Simulation summary

DFT (PBEsol) gives TiWNbC3 (titanium tungsten niobium carbide) (P3m1) a D(E) averaged from about 0.2 eV below to about 0.2 eV above EF of 0.367 states/eV per atom, a polycrystalline shear modulus in the Voigt-Reuss-Hill approximation of 214.1 GPa, a polycrystalline Young's modulus (Hill) of 526.4 GPa, an elastic stiffness coefficient c11 of 600.9 GPa, an elastic stiffness coefficient c12 of 162.0 GPa and an elastic stiffness coefficient c13 of 209.5 GPa.

HSE06 hybrid DFT gives tin antimonide (R3m) (same cell size and shape as BiSb) a calculated band-gap energy of 0.0 eV. Experimentally, unstrained SnSb (alloy, R-3m) has a band gap of 0 eV (metallic, no gap).

r2SCAN meta-GGA gives Ga5Al2As4Sb3 (R3m) (-1% biaxial strain in the (10-10) plane) an energy difference ΔE with respect to the unstrained lattice of 2.112 meV per atom and a half-trace of the in-plane stress tensor (compression negative) of -1.368 GPa.

PET-MAD-S 1.6 (machine-learned potential) predicts that V3PdN (vanadium palladium nitride) (Pm-3m) has a polycrystalline longitudinal sound velocity of 6.103 km/s, a S-wave velocity of the polycrystalline material of 2.651 km/s and a ΘD (elastic) of 388.7 K.

GW (G0W0@r²SCAN) gives LaScNb2O8 (lanthanum scandium niobium oxide) (I-4) a calculated Eg (direct) of 5.431 eV.

HSE06 hybrid DFT gives TaRhCoZn intermetallic (I-4m2) a V/N of 14 Å³ per atom.

BEEF-vdW predicts that As2O2Se (I4/mmm) has a V/N of 15 Å³ per atom.

HSE12s predicts that Hf2WAu intermetallic (P4/mmm) (remark: without LO-TO splitting) has a maximum zone-center phonon frequency (no LO-TO splitting) of 171 cm^-1.

rVV10 gives ZrW2S2Se4 (P-3m1) a D(E) averaged from about 0.2 eV below to about 0.2 eV above EF of 0.377 states/eV per atom, a polycrystalline shear modulus in the Voigt-Reuss-Hill approximation of 28.67 GPa, a polycrystalline Young's modulus (Hill) of 70.40 GPa, an elastic stiffness coefficient c11 of 123.6 GPa, an elastic stiffness coefficient c12 of 20.03 GPa and an elastic stiffness coefficient c13 of 19.31 GPa.

AM05 predicts that PbGeSi3 (R3m) has a D(E) averaged from about 0.2 eV below to about 0.2 eV above EF of 0.136 states/eV per atom.

HSE06 hybrid DFT predicts that CaHf2Pt2 intermetallic (I4/mmm) has an enthalpy of formation of -0.9 eV/atom.

DD-RSH-CAM+SOC predicts that Cs3RbAs4H4 (P1) (at 1 GPa) has a calculated band-gap energy of 1.8 eV.

r2SCAN meta-GGA predicts that CeRuAsO (P4/nmm) has a V/N of 17 Å³ per atom.

r2SCAN meta-GGA gives ScPtSn intermetallic (P6_3mc) a resistivity ρ at 300 K of 37 μΩ-cm.

r²SCAN+SOC gives Hf3Au2 intermetallic (I4/mmm) a V/N of 20 Å³ per atom.

HSE06 hybrid DFT gives InMnGaF6 (indium manganese gallium fluoride) (P312) (ε_biax = +3% in the (0001) plane, all other strains zero) (remark: without LO-TO splitting) a maximum zone-center phonon frequency (no LO-TO splitting) of 496 cm^-1.